crystal  symmetry  theory  result  observed
RbMnNpS4  P2_1/m  r2SCAN+rVV10  transport spin polarization Pt 100 %  -
BaZn2P2  P-3m1  r²SCAN  volume per atom 22.1 Å³ per atom  BaZn2P2 (I4/mmm): volume = 21.37 Å³/atom (diffraction)
BaRh3Ge2  P6/mmm  r²SCAN  ΔEf -0.71 eV/atom  -
K5TlMo4O16  P2/m  r²SCAN  number of 4d electrons per molybdenum atom in filled states 3.5; VBM-referenced center of mass of the occupied Mo 4d partial DOS -3.35 eV; number of 2p electrons per oxygen atom in filled states 4.8; VBM-referenced center of mass of the occupied O 2p partial DOS -1.70 eV  -